compound, symmetry, case, functional, remark, result, measured
Hf3Si(111) surface, "Pm-3m, no. 221", 9.7 Å thin film, DFT (r2SCAN), -, work function 4.2 eV, -
CaMn2Bi2, "P-3m1, no. 164", -, hybrid DFT (HSE06), -, computed widest gap near the Fermi level 0.929 eV; computed gap between filled and empty levels 0.929 eV; largest spin moment on one atom 4.590 μB, "ordered moment 3.85 μB (trigonal CaAl2Si2-type, for Mn, neutron diffraction)"
ordered Ba0.8Sr0.2Au, "P4/mmm, no. 123", -, r2SCAN+rVV10, -, density of states within about 0.2 eV of the Fermi level 0.740 states/eV per atom, -
Ag2Cu, "P3m1, no. 156", "Li dopant on an Ag site (site 6 of 6), 1 out of 24", GAM, doubtful: it includes the strain energy of another functional's geometry, substitution energy 0.0 eV, -
TiSn4S5Se5, -, "neutral S-on-Se antisite defect (site 5 of 5) in a sheet, 30-atom simulation cell", HISS, -, computed widest gap near the Fermi level 1.484 eV; computed gap between filled and empty levels 1.484 eV, -
Sc2SiTe, R-3m, "As substituting for Si, 1 in 7", hybrid DFT (HSE06), -, density of states within about 0.4 eV of the Fermi level 0.148 states/eV per atom, -
ScMnFe4, F-43m, -, BEEF-vdW, -, density of states within about 0.4 eV of the Fermi level 1.147 states/eV per atom; spin polarisation near the Fermi level -10.15 %; largest spin moment on one atom 3.508 μB, -
Mn3Fe8Si5, Pm-3m, "neutral Si-on-Fe antisite, 32-atom cell", optPBE-vdW, -, density of states within about 0.4 eV of the Fermi level 0.640 states/eV per atom; spin polarisation near the Fermi level 76.14 %; net spin moment of the cell 20 μB; largest spin moment on one atom 2.618 μB, -
Ba2PdGe(11-20) surface, "R3m, no. 160", 4.5 Å thin film, r2SCAN+SOC, -, density of states within about 0.2 eV of the Fermi level 1.228 states/eV per atom, -
Heusler Mn2VAl, -, -, DFT-PBEsol, doubtful, volume 12 Å³ per atom, -
Hf4InC2Sb, -, "(11-20) film, approximately 8 Å thick, indexed in the ordered unit cell, with Bi on the outermost Sb sites", DFT-PBEsol, -, work function 3.7 eV, -
tetragonal CsAuBr3 perovskite, I4/mmm, "(100) surface, 11.5 Å film", WC, doubtful: it includes the strain energy of another functional's geometry, surface energy 0.2 J/m², -
La2ScTiO6(010) surface, "P2_1/c, no. 14", 11.3 Å thin film, DFT (r2SCAN), -, ionization energy 2.8 eV, -
2H delafossite YCuO2, -, -, DD-r2SCANH, -, computed widest gap near the Fermi level 4.513 eV; computed gap between filled and empty levels 4.513 eV, YCuO2 (phase not stated): optical gap 3.5 eV
Ti2Pd2Sn, R-3m, "(10-11) surface, 3.7 Å film", hybrid DFT (HSE06), -, magnetic moment 0.5 μB per atom, -
SrCaTi2O6, I-42m, "(100) surface, 8.1 Å film", MACE-MPA-0 (machine-learned potential), -, surface energy 0.9 J/m², -
LaNiN, "P4_2/mmc, no. 131", "Pd dopant on a Ni site, 25% Pd doping", optB88-vdW, -, density of states within about 0.4 eV of the Fermi level 0.510 states/eV per atom, -
Pd20Ag3Au, I4/mmm, -, PET-OMat-S (machine-learned potential), -, shear modulus (Hill average) 39.89 GPa; Young's modulus (Hill average) 109.9 GPa; highest zone-centre vibration of the computed cell 206.2 cm⁻¹; energy of mixing from Pd5Au and Pd5Ag in the P4/mmm structure -2.697 meV/atom; Poisson's ratio (Hill average) 0.377; longitudinal speed of sound in a polycrystal 4.163 km/s, -
epsilon-Fe5Al8, -, "Zn dopant on an Al site (11-fold site), 1 out of 16", MACE-MPA-0 (machine-learned potential), -, substitution energy 0.4 eV, -
MgY2HfO6, "P2_1/c, no. 14", "neutral missing Mg atom, 40-atom simulation cell", DFT (r2SCAN), -, net spin moment of the cell 2 μB; largest spin moment on one atom 0.308 μB, -
Ru2IrCuAl2(101) surface, "P4/mmm, no. 123", 8.4 Å thin film, DFT-PBEsol, -, work function 4.3 eV, -
Lu6IrO12, "R-3, no. 148", -, hybrid DFT (HSE06), -, density 9.767 g/cm³; mean distance to the nearest neighbour 2.065 Å; lattice constant a 9.610 Å; lattice constant c 9.144 Å; mean distance from Lu to its 6 nearest neighbours 2.248 Å, -
ordered Ba0.5Ca0.5Te2(100) surface, "P4/nbm, no. 125", 6.9 Å thin film, r2SCAN+D3(BJ)-ATM, -, electron affinity 3.7 eV, -
CaIr2Sn2, "P4/nmm, no. 129", "neutral Ir-on-Sn antisite defect (4-fold site), 30-atom simulation cell", hybrid DFT (HSE06), -, density of states within about 0.4 eV of the Fermi level 0.383 states/eV per atom, -
NbPO5, "P4/nmm, no. 129", "Sn dopant on a Nb site, 1 out of 4", DFT (r2SCAN), -, lattice constant a 6.456 Å; lattice constant c 4.065 Å; mean distance from the doped site to its 5 nearest neighbours 2.030 Å; change in volume per atom 0.226 %, -
LaPtAuAl2, -, "(100) film, about 9 Å thick (on the ordered crystal's own axes), with Cd for the outermost Al", DFT-PBEsol, -, mean distance to the nearest neighbour 2.637 Å; height between the outermost atoms 7.680 Å; distance from a replaced site to the nearest atom of the rest of the film 2.718 Å, -
Sr5Al5Sn, "P-6m2, no. 187", -, DFT-PBEsol, doubtful, density of states within about 0.4 eV of the Fermi level 0.415 states/eV per atom, -
Co4CuAl5(101) surface, "P4/mmm, no. 123", 11.1 Å thin film, DFT-PBEsol, -, work function 4.2 eV, -
Bi2SbTe, R-3m, -, PET-MAD-S 1.6 (machine-learned potential), doubtful: it relaxed to a cell whose proportions differ from the given one's by over 8%, formation energy -0.1 eV per atom, -
Rb9BaCu2Sb4, P1, far pair, HSE12, "doubtful: the moment doesn't fit the electron count, so bands are partly filled on this k-mesh", computed widest gap near the Fermi level 0.684 eV; computed gap between filled and empty levels 0.000 eV; net spin moment of the cell 1.75 μB; largest spin moment on one atom 0.105 μB, -
Rh2Si(100) surface, "Pnma, no. 62", 10.7 Å thin film, r2SCAN+rVV10, -, surface energy 2.7 J/m², -
RuRh8, -, "(100) film, ≈8-Å-thick layer, film plane {110} in the underlying cubic frame", DFT (r2SCAN), -, density of states within about 0.2 eV of the Fermi level 1.327 states/eV per atom, -